First-principles data

Measurements on unstrained TiO2 (tetragonal) find a band gap of 3.05 eV. According to HSE06, TiO2 (P42/mnm) (on the lattice of HfO2) has a calculated energy band gap of 2.89 eV. Experimentally, TaBiBa2O6 (R-3) has a band gap of 3.2 eV (film, 40 nm, optical absorption). At the PBEsol level, rhombohedral TaBiBa2O6 (biaxially strained by -3% in the (0001) plane, cell otherwise fixed) shows a calculated energy band gap of 2.31 eV. At the PBEsol level, a two-dimensional crystal of MnBr2 (manganese bromide) (biaxial in-plane strain ε = +0.5%) shows a calculated energy band gap of 1.33 eV. According to PBEsol, tetragonal KVAs (potassium vanadium arsenide) (#129) has a calculated energy band gap of 0.00 eV. According to HSE03, a two-dimensional crystal of HfSnS2Se2 has a calculated energy band gap of 0.27 eV. At the PBE+SOC level, Cs2HgTe (Fm-3m) shows a calculated energy band gap of 1.67 eV. According to TPSS, rhombohedral Li8VO6 (lithium vanadium oxide) (#148) has a calculated energy band gap of 0.00 eV. As measured, unstrained HfS2 (1T, CdI2-type, P-3m1) has a band gap of 1.99 eV (300 K, optical absorption). According to HSE06@PBE, 1T-HfS2 (P-3m1) (-1% uniaxial strain along [11-20]) has a calculated energy band gap of 1.68 eV. Measurements on unstrained Ta2O5 (phase not stated) find a band gap of 4.2 eV (300 K). At the PBE level, orthorhombic Ta2O5 (tantalum oxide) (#65) ([001] axis strained by -2.4%, remaining dimensions unchanged) shows a calculated energy band gap of 2.23 eV. According to AM05, trigonal LuAgZnP2 (lutetium silver zinc phosphide) (#156) has a calculated energy band gap of 0.29 eV. At the LDA level, orthorhombic ordered Mg0.5Zn0.5HfO3 (#26) shows a calculated energy band gap of 3.52 eV. In the lab, Hf0.5Ti0.5O2 (orthorhombic, Pbcn) shows an optical gap of 3.42 eV (film, annealed, indirect allowed transition, XPS Hf:Ti 0.38:0.62, optical absorption). At the HSE06 level, tetragonal ordered Hf0.5Ti0.5O2 (#125) shows a calculated energy band gap of 4.64 eV. At the rev-vdW-DF2 level, hexagonal NbSTe (#186) shows a calculated energy band gap of 0.00 eV. According to HSEsol, rhombohedral MgAl2HfO6 (magnesium aluminum hafnium oxide) (#155) has a calculated energy band gap of 5.36 eV. At the r2SCAN level, orthorhombic ordered InP0.5As0.5 (#31) ([010], [001] shear strain component = +0.75%) shows a calculated energy band gap of 0.54 eV. At the GFN1-xTB (tight binding) level, trigonal ordered Ge0.625Si0.375 (#156) ([11-20] axis strained by -2.4%, remaining dimensions unchanged) shows a calculated energy band gap of 0.00 eV. When unstrained InGaO3 (β-Ga2O3 type, C2/m) is measured, the band gap is 3.3 eV (approximate). At the HSE06@PBE level, rhombohedral InGaO3 (indium gallium oxide) (#148) (biaxially strained by +3.6% in the (0001) plane, cell otherwise fixed) shows a calculated energy band gap of 2.27 eV. At the PBEsol0 level, hexagonal ordered W0.5Mo0.5SeTe (#187) (biaxially strained by +2.4% in the (0001) plane) shows a calculated energy band gap of 1.52 eV. Experimentally, unstrained TaFeSb (F-43m) has a band gap of 0.53 eV (room-temperature FTIR reflectance). According to LDA, half-Heusler TaFeSb (F-43m) (-1% biaxial strain in the (001) plane) has a calculated energy band gap of 0.79 eV. According to PBEsol+SOC, PbSiGe2 (R3m) has a calculated energy band gap of 0.00 eV. According to PBE, hexagonal LaNi3Pb2 intermetallic (#191) has a calculated energy band gap of 0.00 eV. According to PBEsol, RuCu (Pm-3m) (at 12 GPa) has a calculated energy band gap of 0.00 eV. In experiments on unstrained AlN (adamantine, P63mc), the band gap is 6.2 eV (300 K). According to HSE06@PBE, wurtzite AlN (biaxially strained by +0.75% in the (0001) plane) has a calculated energy band gap of 5.23 eV. According to PW91, cubic PtCu2 intermetallic (#225) has a calculated energy band gap of 0.00 eV. When MoTe2 (2H, P63/mmc) is measured, the band gap is 1.0 eV. At the optB88-vdW level, 3R-MoTe2 shows a calculated energy band gap of 0.77 eV. Experiment gives BiTeCl (P63mc) a band gap of 0.77 eV (an absorption edge that doping may raise slightly, at 5 K, by infrared transmission, on thin flakes). According to LDA, BiTeCl (P63mc) (+3% biaxial strain in the (0001) plane) has a calculated energy band gap of 0.86 eV. At the PBE level, monoclinic TaVSe5 (tantalum vanadium selenide) (#6) shows a calculated energy band gap of 0.18 eV. According to HSE06@PBE, monoclinic SnSi5C6 (#5) (biaxially strained by +0.8% in the (100) plane) has a calculated energy band gap of 2.32 eV. At the GW (G0W0@PBE) level, cubic PbClI (#216) shows a calculated energy band gap of 3.19 eV. At the WC level, rhombohedral AlBiLuScO6 (#146) shows a calculated energy band gap of 2.62 eV. Experimentally, unstrained Ba2YNbO6 (Fm-3m) has a band gap of 3.8 eV (powder, diffuse reflectance). At the LAK level, Ba2YNbO6 (Fm-3m) (+2% biaxial strain in the (111) plane, other dimensions held) shows a calculated energy band gap of 3.31 eV. At the PBE level, monoclinic ordered Mg0.5Zn0.5SiN2 (#4) (uniaxial strain ∥ [001]: -4.5%) shows a calculated energy band gap of 3.73 eV.